In experiments on BiBr (C2/m), the volume is 33.90 Å³/atom (diffraction). According to r2SCAN+rVV10, alpha-bismuth(I) bromide in C2/m, no. 12 has a volume of 34.6 Å³ per atom.
At the r2SCAN+rVV10 level, magnesium nitride chloride in R-3m, no. 166 shows a volume of 13.8 Å³ per atom.
At the DFT (r2SCAN) level, Th3PtCd5 in P-62m, no. 189 shows a volume of 25.0 Å³ per atom.
According to DFT (r2SCAN), Ti2Nb4HgIn in P4/mmm, no. 123 has a volume of 18.4 Å³ per atom.
At the DFT (r2SCAN) level, Th2SnH4 in I4/mcm, no. 140 shows a volume of 14.2 Å³ per atom.
According to DFT (r2SCAN), CaSnP2Se6 in P21, no. 4 has a volume of 25.9 Å³ per atom.
According to DFT (r2SCAN), Li2Mg2In in R-3m, no. 166 has a volume of 20.3 Å³ per atom.
At the r2SCAN+rVV10 level, Tl2BeCl4 in Pnma shows a volume of 25.5 Å³ per atom.
At the DFT (r2SCAN) level, Y3Ru in Pnma, no. 62 shows a volume of 26.9 Å³ per atom.
According to DFT (r2SCAN), BaRe2P2 in I4/mmm, no. 139 has a volume of 20.4 Å³ per atom.
At the DFT (r2SCAN) level, CsLiHfS3 in Cmcm, no. 63 shows a volume of 24.3 Å³ per atom.
Experimentally, NaNO2 (Imm2) has a volume of 13.92 Å³/atom (diffraction). According to r2SCAN+rVV10, sodium nitrite in Imm2, no. 44 has a volume of 12.6 Å³ per atom.
According to r2SCAN+rVV10, NaLaBiSb in P4/nmm, no. 129 has a volume of 30.3 Å³ per atom.
Experimentally, KBr (Fm-3m) has a volume of 35.94 Å³/atom (diffraction). According to DFT (r2SCAN), CsCl-type potassium bromide has a volume of 31.4 Å³ per atom.
According to DFT (r2SCAN), Rb3Ga4Al5 in I-4m2, no. 119 has a volume of 26.1 Å³ per atom.
According to DFT (LDA), Zr3Cu2 in I4/mmm, no. 139 has a volume of 17.4 Å³ per atom.
At the DFT (r2SCAN) level, Li5Pt3Sb4 in P-43m shows a volume of 19.8 Å³ per atom.
At the r2SCAN+D4 level, AuAlS2 in Ibam shows a volume of 21.6 Å³ per atom.
At the DFT (r2SCAN) level, NaSb(PO4)2 in C2/m, no. 12 shows a volume of 12.8 Å³ per atom.
At the r2SCAN+rVV10 level, Mg2ScTaO6 in R3, no. 146 shows a volume of 10.9 Å³ per atom.
In experiments on Sb2O3 (Fd-3m), the volume is 17.34 Å³/atom (diffraction). According to DFT (r2SCAN), antimony sesquioxide in Ama2, no. 40 has a volume of 19.7 Å³ per atom.
According to DFT (r2SCAN), LiPbAs in P63mc, no. 186 has a volume of 29.9 Å³ per atom.
According to DFT (r2SCAN), Hf3Rh3Ge2Si in P-62m, no. 189 has a volume of 16.0 Å³ per atom.
At the vdW-DF3-opt2 level, Ca2Br3F in Pnma, no. 62 shows a volume of 25.9 Å³ per atom.
At the DFT (LDA) level, SrRuSi in P4/nmm shows a volume of 21.6 Å³ per atom.
According to DFT (r2SCAN), strontium boroarsenate in P3121, no. 152 has a volume of 12.5 Å³ per atom.
According to r2SCAN+rVV10, Na2BrCl5 in C2/m, no. 12 has a volume of 26.7 Å³ per atom.
At the DFT (r2SCAN) level, KCu8Se8 in Cmmm, no. 65 shows a volume of 21.8 Å³ per atom.
At the DFT-PBEsol level, Hf5Pb3O in P63/mcm, no. 193 shows a volume of 19.4 Å³ per atom.
At the r2SCAN+rVV10 level, MgCd3Se4 in P-43m, no. 215 shows a volume of 27.8 Å³ per atom.
At the r2SCAN+D4 level, diphosphorus trisulfide in C2, no. 5 shows a volume of 23.4 Å³ per atom.
At the optB86b-vdW level, Ge4As3P5 in Cm shows a volume of 23.4 Å³ per atom.